{"formula": "Y3CoScS7", "sg": "#173", "xc": "DFT-PBEsol", "V/N [Å^3/atom]": 20.0}
{"formula": "infinite-layer YNiO2", "sg": "P4/mmm", "xc": "mBEEF", "remark": "doubtful", "V/N [Å^3/atom]": 11.7}
{"formula": "Sc2GeO4", "sg": "#166", "case": "at 3 GPa", "xc": "PET-MAD-S 1.6 (machine-learned potential)", "V/N [Å^3/atom]": 12.4}
{"formula": "C15 ZrMo2", "xc": "DFT (LDA)", "V/N [Å^3/atom]": 17.5, "experiment": "volume = 17.92 Å³/atom (diffraction)"}
{"formula": "TiCrNi6", "sg": "#25", "xc": "DFT-r2SCAN", "V/N [Å^3/atom]": 11.2}
{"formula": "1T-VS2", "case": "-0.5% biaxial strain in the (10-10) plane", "xc": "r2SCAN+D3(BJ)", "V/N [Å^3/atom]": 16.7}
{"formula": "Ge2Si2C", "sg": "#44", "case": "-2.4% biaxial strain in the (100) plane", "xc": "DFT-r2SCAN", "V/N [Å^3/atom]": 16.4}
{"formula": "BaSnS3", "sg": "#63", "xc": "PET-MAD-S 1.6 (machine-learned potential)", "V/N [Å^3/atom]": 24.9}
{"formula": "LaPt5", "sg": "#191", "xc": "PET-OMat-S (machine-learned potential)", "V/N [Å^3/atom]": 19.0, "experiment": "volume = 18.42 Å³/atom (diffraction)"}
{"formula": "C3H20N4O10", "sg": "#42", "xc": "r2SCAN+rVV10", "V/N [Å^3/atom]": 7.7, "experiment": "volume = 8.10 Å³/atom (diffraction)"}
{"formula": "FeCo4Mn", "sg": "#191", "xc": "PET-OMat-S (machine-learned potential)", "V/N [Å^3/atom]": 11.2}
{"formula": "PtPd2Cu", "sg": "P4/mmm", "xc": "DFT-r2SCAN", "V/N [Å^3/atom]": 14.2}
{"formula": "Hf6Bi2P", "sg": "#189", "xc": "SCAN+rVV10", "V/N [Å^3/atom]": 20.7}
{"formula": "C14H12Br4", "sg": "#2", "case": "at 1.5 GPa", "xc": "SevenNet-0+D3(BJ) (machine-learned potential)", "V/N [Å^3/atom]": 11.0, "experiment": "C14H12Br4 (P-1) at ambient pressure: volume = 12.28 Å³/atom (100 K, diffraction)"}
{"formula": "Cs2CaSnO4", "sg": "#2", "case": "P2/m order", "xc": "DFT-r2SCAN", "V/N [Å^3/atom]": 17.6}
{"formula": "Bi2TeO6", "sg": "#64", "case": "+1% uniaxial strain along [010]", "xc": "MACE-MPA-0 (machine-learned potential)", "V/N [Å^3/atom]": 14.2}
{"formula": "InAl5P3Sb3", "sg": "#156", "case": "+1.6% biaxial strain in the (0001) plane", "xc": "mBEEF", "V/N [Å^3/atom]": 26.0}
{"formula": "CdSnAsSb", "sg": "#9", "case": "+2% uniaxial strain along [001]", "xc": "MACE-MPA-0 (machine-learned potential)", "V/N [Å^3/atom]": 32.7}
{"formula": "C18H10Cl2O2Se2", "sg": "P-1", "case": "at 4 GPa", "xc": "HSE06+D3", "V/N [Å^3/atom]": 9.8}
{"formula": "Li3MgV2Pd18", "sg": "#107", "xc": "DFT-r2SCAN", "V/N [Å^3/atom]": 14.6}
{"formula": "Li2Ga2SiS6", "sg": "#9", "xc": "DFT-r2SCAN", "V/N [Å^3/atom]": 20.8}
{"formula": "CuGaOSe", "sg": "#156", "xc": "MACE-MPA-0 (machine-learned potential)", "V/N [Å^3/atom]": 17.4}
{"formula": "ZrCo5", "sg": "#216", "case": "-2.4% uniaxial strain along [111]", "xc": "DFT-PBEsol", "V/N [Å^3/atom]": 12.0}
{"formula": "Pd2AuCuSn4", "sg": "#162", "xc": "DFT-PBEsol", "V/N [Å^3/atom]": 20.0}